Within PBEsol, L12 Mn3Ge (Pm-3m) (+2% biaxial strain in the (001) plane, other dimensions held) (remark: without LO-TO splitting) is found to have a highest-frequency Γ mode without LO–TO splitting of 285 cm-1.

InB₃PSb₃ (Pmm2) was studied in OFR2, where its calculated bandgap equals 0.00 eV.

Within PET-MAD-S 1.6 (machine-learned potential), MgCdHg2Se4 (Pm) is found to have a bulk modulus B_0 of 47 GPa.

Ga₃BP₄ (P4̄m2) was studied in LDA, where its wavenumber of the lowest-lying optical phonon at the Brillouin zone centre (negative if imaginary) equals 83.99 cm-1.

Within r²SCAN, KAgTl2O2 (Cm) is found to have a calculated E_g^dir of 1.226 eV.

Within r2SCAN-L, MnIrCoGe (F-43m) (at 9 GPa) is found to have a D(E) averaged from about 0.2 eV below to about 0.2 eV above E_F of 0.253 states/eV per atom, an average Fermi velocity of 6.088 10⁵ m/s, a spin polarisation in the vicinity of the Fermi level of 97.60 % and a largest on-site spin moment of 3.372 μB.

Within LDA, Bi2O2Se (I4/mmm) is found to have a calculated bandgap of 0.34 eV.

Within EAM (force field), TiFeNiAl (F4̄3m) ((001) in-plane biaxial strain of +3%) is found to have an average volume per atom of 14.1 A^3/atom.

As measured, PtTe2 (P-3m1) has a volume of 24.43 Å³/atom (diffraction). Within TPSS, moncheite (PtTe₂) is found to have an average volume per atom of 25.5 A^3/atom.

Cd₂MnS₃ (P6₃mc) was studied in PBE0 (remark: not the ground state), where its total magnetic moment per atom equals 0.83 μB/atom.

La₃GeS₂ (P3̄m1) was studied in r²SCAN, where its D(E) averaged from about 0.2 eV below to about 0.2 eV above E_F equals 0.383 states/eV per atom, its directionally averaged bare plasma frequency equals 3.220 eV, its ab-plane unscreened plasma frequency equals 3.195 eV, its intraband plasma energy for polarisation parallel to the c axis equals 3.270 eV, its direction-averaged resistivity scaling figure of merit (ρ_0λ) equals 24.74 10⁻¹⁶ Ω m² and its ρλ perpendicular to the c-axis equals 25.25 10⁻¹⁶ Ω m².

V2NbFe (P4/mmm) was studied in LDA, where its calculated bandgap equals 0.00 eV.

Within r²SCAN, In₂Al₂AsBi₃ (R3m) (remark: doubtful; metallic, and in good metals electrons carry most of the heat; the lattice part leaves out scattering by electrons, so may be too high) is found to have a κ_L along the c axis at 300 K of 3.546 W/m-K.

Measurements on MgLiVO4 (Cmcm) at ambient pressure find a volume of 10.80 Å³/atom (293 K, diffraction). Within MACE-MPA-0+D3(BJ) (machine-learned potential), MgLiVO₄ (Cmcm) (5 GPa) is found to have an average volume per atom of 10.5 A^3/atom.

Within EAM (force field), Fe₂Pd (Fd3̄m) is found to have a Hill shear modulus of 76.39 GPa, a Hill Young's modulus E_H of 201.8 GPa, an elastic stiffness c11 of 274.5 GPa, an elastic stiffness c12 of 144.7 GPa, an elastic stiffness c44 of 85.17 GPa and a ν_VRH of 0.321.

Within r²SCAN, Hf2GeSiO8 (Cmm2) is found to have an average volume per atom of 10.4 A^3/atom.

Within r²SCAN, Sr3CaO4 (Pm-3m) (-0.5% uniaxial strain along [001]) is found to have an average volume per atom of 16.5 A^3/atom.

Within vdW-DF2, Zr₃NiO (Cmcm) ((001) in-plane biaxial strain of +1%) is found to have a D(E) averaged from about 0.2 eV below to about 0.2 eV above E_F of 0.805 states/eV per atom, a strain energy of 2.621 meV/atom and a mean in-plane stress σ_∥ (positive = tensile) of 2.455 GPa.

Within r2SCAN+D3(BJ), Zr₂SnSSe₅ (P3m1) is found to have a ΔE_f of -1.25 eV atom⁻¹.

Within r²SCAN, Ca₄Cu₄SbAs₃ (I4mm) (20 GPa) (remark: without LO-TO splitting) is found to have a highest-frequency Γ mode without LO–TO splitting of 312 cm-1.

Within mBEEF, OsIn₃ (P4₂/mnm) (remark: doubtful) is found to have a CBM effective mass of 0.63 m₀.

NaLi₂Ac₃Sb₃H₃ (R3) was studied in PBEsol, where its ΔE_f equals -0.85 eV atom⁻¹.

Within r2SCAN+rVV10, Na₃MnH₆ (R3̄) ((112̄0) in-plane biaxial strain of -1.2%) is found to have a largest on-site spin moment of 1.668 μB, a strain energy of 0.331 meV/atom and a mean in-plane stress σ_∥ (positive = tensile) of -0.855 GPa.

Within r²SCAN, HfZr₂S₅Se (P3m1) is found to have a calculated bandgap of 0.81 eV.